Simulation summary

[GGA-PBEsol] cubic VMn (Pm3̄m): volume = 11.5 Å³/atom [measured: volume = 12.19 Å³/atom (diffraction)]
[GGA-PBEsol] Sc2InGaO6 (R3), +0.5% biaxial strain in the (0001) plane: volume = 11.5 Å³/atom
[GGA-PBE] orthorhombic WVTaC₃ (Imm2): density = 12.12 g/cm³, mean distance to the nearest neighbour = 2.149 Å, lattice constant a = 3.079 Å, lattice constant b = 4.358 Å, lattice constant c = 9.226 Å, mean distance from the V site to its 6 nearest neighbours = 2.154 Å
[GGA-PBE] orthorhombic Ca₃AsSb (Pmm2), -1% biaxial strain in the (001) plane (remark: without LO-TO splitting): highest zone-center phonon = 235 cm-1
[LDA] MnSn2 (I4/mcm) (remark: doubtful: it includes the strain energy of another functional's geometry): formation energy = 0.02 eV/atom [measured: formation enthalpy = -27.4 kJ/mol (tetragonal, 298 K)]
[PET-OMat-S (machine-learned potential)] monoclinic MnTi₂Ca₂O₈ (C2/m): lowest optical phonon at the zone centre (negative if imaginary) = 87.33 cm⁻¹
[GGA-PBE] hexagonal Nb₅N₆ (P6₃/mcm), -0.5% biaxial strain in the (10-10) plane: volume = 11.1 Å³/atom [measured: unstrained Nb5N6 (P63/mcm): volume = 11.02 Å³/atom (diffraction)]
[GGA-PBE] tetragonal titanium digermanide (I4/mmm): density of states within about 0.2 eV of the Fermi level = 0.918 states/eV per atom, mean Fermi velocity = 4.232 10⁵ m/s, energy relative to the Fddd structure = 165.4 meV/atom